| crystal | symmetry | case | method | remark | result | measured |
|---|---|---|---|---|---|---|
| triclinic V2MoO8 | #1 | P1 order | GGA-PBEsol | - | ΔHf -2.2 eV/atom | - |
| tetragonal Ag2MnSiSe4 | #82 | - | mBEEF | - | net magnetization 0.0 μ_B/atom | - |
| rhombohedral lutetium(III) sulfide | #166 | - | TASK | - | median optical transition energy 7.400 eV | - |
| orthorhombic TiAl3Cu12 | #42 | -1% uniaxial strain along [100] | r2SCAN meta-GGA | - | volume 12 Å³/atom | - |
| AgCuCoSn | Pmmm | +1.5% shear strain between [010] and [100] | optB88-vdW | without LO-TO splitting | highest Γ-point phonon frequency 206 1/cm | - |
| trigonal Co7RuNi2 | #156 | - | r2SCAN meta-GGA | - | ΔHf 0.1 eV/atom | - |
| Rb2NbO3F | I4mm | - | SevenNet-0 (machine-learned potential) | - | ΔHf -2.5 eV/atom | - |
| Pb2CoWO6 | C2/m | - | GGA-PBEsol | - | volume 12 Å³/atom | - |
| Ti2VSSe5 | P3m1 | +4.5% shear strain between [11-20] and [1-100] | OFR2 | - | net magnetization 0.1 μ_B/atom | - |
| monoclinic AuMnS2 | #13 | - | r2SCAN meta-GGA | doubtful: it relaxed to a cell whose proportions differ from the given one's by over 8% | volume 19 Å³/atom | - |
| orthorhombic Sb4SeTe5 | #44 | - | HSE06 hybrid DFT | doubtful: it includes the strain energy of another functional's geometry | ΔHf 0.1 eV/atom | - |
| orthorhombic CrRh | #51 | - | GGA-PBEsol | - | volume 12 Å³/atom | - |
| tetragonal Fe4CoNi15 | #123 | -3% uniaxial strain along [110] | HISS | - | electronic density of states near the Fermi level (within about 0.4 eV) 0.199 states/eV per atom; spin polarization near the Fermi level -3.06 %; maximum site-projected spin moment 3.583 μ_B | - |
| VCd3 | Pm-3m | -1.5% uniaxial strain along [110] | MACE-MPA-0 (machine-learned potential) | not the ground state | volume 20 Å³/atom | - |
| rhombohedral InAl6P7 | #160 | +1% uniaxial strain along [11-20] | HSE06 hybrid DFT | - | calculated Eg (direct) 2.798 eV; energy relative to the unstrained structure 0.826 meV per atom; uniaxial stress (tension positive) 1.264 GPa | - |
| orthorhombic Mn5V3 | #65 | - | MACE-MPA-0 (machine-learned potential) | - | softest optical mode frequency at q = 0 (negative if unstable) 151.5 1/cm | - |
| tetragonal LaPdMnGe2 | #119 | spins parallel | MS-PBEl | - | net magnetization 0.8 μ_B/atom | - |
| rhombohedral NiLi6 | #166 | - | PET-OMat-S (machine-learned potential) | - | ΔHf 0.1 eV/atom | - |
| hexagonal ScPdSn | #189 | -2% uniaxial strain along [0001] | GGA-PBEsol | - | electronic density of states near the Fermi level (within about 0.2 eV) 0.398 states/eV per atom; energy relative to the unstrained structure 1.934 meV per atom; uniaxial stress (tension positive) -1.500 GPa | - |
| hexagonal Ni2In | P63/mmc | - | AM05 | doubtful: it includes the strain energy of another functional's geometry | ΔHf -0.1 eV/atom | - |
| monoclinic RbSc5Te8 | #12 | -2% uniaxial strain along [100] | r2SCAN meta-GGA | - | a 21.09 Å; lattice parameter b 4.200 Å; lattice parameter c 10.40 Å; density 4.946 g/cm3; mean distance to the closest neighbouring atom 2.961 Å; shortest Rb nearest-neighbour distance 3.959 Å | RbSc5Te8 (C2/m): a = 21.306, b = 4.139, c = 10.22 Å (on the paper's own axes) |
| cubic MoRu2Zn | #225 | - | vdW-DF3-opt1 | - | elastic constant C44 115.2 GPa; VRH Poisson's ratio 0.337; polycrystalline longitudinal sound velocity 6.036 km/s; S-wave velocity of the polycrystalline material 2.994 km/s; θD from elastic constants 416.1 K | - |
| tetragonal Ba2HfTaO6 | #123 | - | vdW-DF-C09 | - | ΔHf -3.5 eV/atom | - |
| trigonal Ga5Al3Se5S3 | #156 | -0.75% uniaxial strain along [1-100] | r2SCAN+D3(BJ) | - | calculated Eg (direct) 1.904 eV | - |
| hexagonal Bi2CuAgO4 | #187 | - | MACE-MPA-0 (machine-learned potential) | without LO-TO splitting | highest Γ-point phonon frequency 587 1/cm | - |
| MnRhCl6 | C2 | spins 120° spiral | HSE06 hybrid DFT | - | calculated energy band gap 1.4 eV | - |
| tetragonal monostrontium ruthenate | #140 | at 4.5 GPa | r2SCAN meta-GGA | - | calculated energy band gap 0.0 eV | SrRuO3 (phase not stated) at ambient pressure: band gap = 0 eV (metallic, no gap) |
| cubic YTiF6 | #225 | - | GGA-PBEsol | - | net magnetization 0.1 μ_B/atom | - |
| tetragonal YAlO2S | #99 | -3.6% biaxial strain in the (001) plane | r2SCAN meta-GGA | - | onset of the high-absorption region (α ≥ 10/μm) 4.713 eV; R(589 nm) 13.80 %; refractive index at 589 nm 2.182; extinction coefficient at 589 nm 0.000; refractive index at 193 nm 2.869; extinction coefficient at 193 nm 0.961 | - |
| SrAgSn | P-62m | - | HSE06 hybrid DFT | - | electronic density of states near the Fermi level (within about 0.2 eV) 0.352 states/eV per atom | - |
| trigonal HfTi3Si2C6 | #156 | +2.4% uniaxial strain along [11-20] | TASK | - | hole eff. mass (directional harmonic avg.) 2.240 m_e | - |
| rhombohedral KLi2LaBr6 | #146 | - | r2SCAN meta-GGA | - | ΔHf -2.1 eV/atom | - |